Calculated properties

formula	symmetry	system	functional	remark	result	measured
Bi<sub>2</sub>O<sub>2</sub>Se	Immm, #71	-	r2SCAN meta-GGA	-	harmonic average of the effective mass of holes over crystal directions 0.752 mₑ	Bi2O2Se (I4/mmm): hole mass 2.41 m_e (single crystal, longitudinal, ARPES)
InO<sub>4</sub>Ta	Cmmm, #65	-	DFT (PBEsol)	without LO-TO splitting	highest Γ-point phonon frequency 795 cm^-1	InO4Ta (P2/c): highest zone-centre phonon 829 cm⁻¹ (powder, Raman scattering)
AcHNaP	P4/nmm, #129	-	SevenNet-0 (machine-learned potential)	-	E<sub>form</sub> -0.8 eV per atom	-
LiS	P-1, #2	-	r2SCAN meta-GGA	-	static ε<sub>r</sub> 9	-
Rh<sub>5</sub>W<sub>3</sub>	Amm2, #38	-	v2-sregTM	-	density of states within about 0.2 eV of the Fermi energy 0.802 states/eV per atom	-
Sc<sub>2</sub>Se<sub>2</sub>Te	Immm, #71	at the lattice parameters of Y<sub>2</sub>Se<sub>2</sub>Te	DFT-LDA	-	computed E<sub>g</sub> (direct) 1.250 eV	-
BBa<sub>2</sub>O<sub>6</sub>Ru	Fm-3m, #225	-	rSCAN	not the ground state; doubtful: it includes the strain energy of another functional's geometry	E<sub>form</sub> -1.8 eV per atom	-
ordered Sn<sub>0.125</sub>Si<sub>0.875</sub>	R3m, #160	-	DFT (PBEsol)	-	a 3.930 angstrom; c-axis lattice parameter 38.72 angstrom; ρ<sub>calc</sub> 3.033 g/cm³; average nearest-neighbor distance ⟨d<sub>NN</sub>⟩ 2.372 angstrom	-